{"formula": "RuTe2", "sg": "Pa-3", "case": "temperature: 300", "xc": "DFT-r2SCAN", "lattice thermal conductivity κL in the c direction at 300 K from the phonon BTE with the r2SCAN functional [W/(m·K)]": 17.01, "lattice thermal conductivity enhancement on isotopic purification at 300 K (r2SCAN) [%]": 13.7}
{"formula": "HfO2", "sg": "Pnma", "xc": "DFT-r2SCAN", "formation enthalpy [eV/atom]": -3.77, "measured": "HfO2 (monoclinic, P21/c): formation enthalpy -1140 kJ/mol (298 K)"}
{"formula": "Be2Si", "sg": "Fm-3m", "case": "(111) surface", "xc": "DFT-r2SCAN", "specific surface energy [J m-2]": 0.62}
{"formula": "α-monocalcium silicate", "sg": "C2/c, #15", "xc": "PBE0", "formation enthalpy [eV/atom]": -3.13, "measured": "CaSiO3 (phase not stated): formation enthalpy -378.6 kcal/mol, or -3.284 eV/atom (298 K)"}
{"formula": "(100)-oriented Nb3MoC4 surface", "sg": "Pm-3m, #221", "xc": "DFT-r2SCAN", "specific surface energy [J m-2]": 1.46}
{"formula": "CaSn4Se5", "sg": "R-3m, #166", "xc": "r2SCAN+rVV10", "net magnetic moment μ [Bohr magnetons per atom]": 0.00}
{"formula": "V2Au3N", "sg": "P-3m1, #164", "xc": "DFT-PBEsol", "K0 [GPa]": 200}
{"formula": "Pb7Bi4Te11Se2", "sg": "C2/m", "xc": "Boltzmann equation in r2SCAN+rVV10", "ratio of coherence conductivity κc to total lattice thermal conductivity κL at 300 K (BTE with the r2SCAN functional) [%]": 47.00, "highest-to-lowest directional ratio of lattice thermal conductivity κl at 300 K obtained by solving the BTE with r2SCAN force constants": 2.26, "300 K lattice thermal conductivity (LTC) in the lowest-κ direction from r2SCAN Boltzmann transport calculations [W/(m·K)]": 0.30, "average relative linewidth ⟨Γ/ω⟩ at 300 K from the r2SCAN phonon Boltzmann equation [%]": 5.10, "isotropic average of the lattice thermal conductivity tensor at 300 K (Boltzmann transport, r2SCAN meta-GGA) [W/(m·K)]": 0.47}
{"formula": "InBO2", "sg": "P-6m2", "xc": "r2SCAN+rVV10 with independent particles and HSE06's gap, where absorption reaches 1 per μm", "remark": "by direct transitions alone, 0.60 eV above the indirect gap", "photon energy at α = 1 × 10⁴ cm⁻¹ [eV]": 1.52}
{"formula": "Sr3Y2O6", "sg": "P-3m1, #164", "xc": "r2SCAN+rVV10", "formation enthalpy [eV/atom]": -3.42}
{"formula": "BaLaOF3", "sg": "P4/nmm", "xc": "DFT-r2SCAN", "average volume per atom [Å³ per atom]": 17.8}
{"formula": "CuZn6GaS8", "sg": "P-42m", "case": "temperature: 300", "xc": "Boltzmann equation in PET-MAD, on a structure that the potential relaxed and DFT didn't", "fraction of the scattering of heat-carrying phonons arising from four-phonon (4ph) processes at 300 K in a Boltzmann transport calculation with a machine learning interatomic potential (MLIP) [%]": 19.2, "cutoff MFP giving half of the total lattice thermal conductivity at 300 K by the BTE with a machine-learned force field [nm]": 259.8, "κ_lat (a axis, 300 K, MLIP-BTE) [W/(m·K)]": 15.87, "lattice thermal conductivity along the b axis at 300 K from the Boltzmann transport equation with a machine-learning potential [W/(m·K)]": 15.87, "phonon thermal conductivity along the c axis at 300 K from the BTE with an ML potential [W/(m·K)]": 16.19}
{"formula": "monoclinic gallium sesquiselenide", "xc": "r2SCAN+rVV10", "K0 [GPa]": 38, "measured": "bulk modulus 51 GPa (powder, high-pressure X-ray diffraction)"}
{"formula": "(102)-oriented Ag2MgTe2 surface", "sg": "P4_2/nmc, #137", "xc": "r2SCAN+rVV10", "ionization energy [eV]": 4.44}
{"formula": "Fe2Ga3N5", "sg": "I-4m2, #119", "xc": "DFT-HSE06", "calculated lowest direct bandgap [eV]": 2.54, "calculated Eg^SOC [eV]": 2.24}
{"formula": "(101)-oriented HfSnGeO6 surface", "sg": "P4_2nm, #102", "xc": "DFT-r2SCAN", "specific surface energy [J m-2]": 1.24}